Calculated properties

Within AM05, CsCl-type RuSi (space group Pm-3m) (+2.25% shear strain between [110] and [001]) is found to have a theoretical band gap of 0.00 eV. In the lab, unstrained RuSi (P213) shows a band gap of 0.31 eV (activated resistivity).